Crystal & Space group & System & Method & Calculated band gap [eV] & measured \\
\hline
CdSnO3 & Pnma & - & HSEsol & 2.51 & band gap = 3.0 eV (powder) \\
BrCl$_5$Cs$_2$Os & I4mm & (100) facet, 3.6 Å film & hybrid DFT (HSE06) & 1.67 & - \\
Ag$_4$Ti & Immm & - & DFT (LDA) & 0.00 & - \\
MnSi$_2$ & I4/mmm & (001) facet, 7.3 Å film & DFT (LDA) & 0.00 & - \\
Na4CdAs2 & R-3m & (11-20) surface, 5.1 Å film & HISS & 1.34 & - \\
Br$_5$IMg$_2$Mn & Cm & - & hybrid DFT (HSE06) & 4.42 & - \\
CaLaZnIn & F-43m & (110) surface, 10.7 Å film & DFT (LDA) & 0.00 & - \\
Ta7NbN8 & P-6m2 & - & hybrid DFT (HSE06) & 0.00 & - \\
Ca2AlF8 & C2/m & - & WC & 0.00 & - \\
NV$_3$Zn$_2$ & P4$_1$32 & (001) facet, 6.5 Å film & HISS & 0.00 & - \\
AgPd$_5$ & P4/mmm & (101) facet, 10.7 Å film & HISS & 0.00 & - \\
GeTe$_4$Ti & Cmc2$_1$ & nanosheet, 2 layers & rVV10 & 0.32 & - \\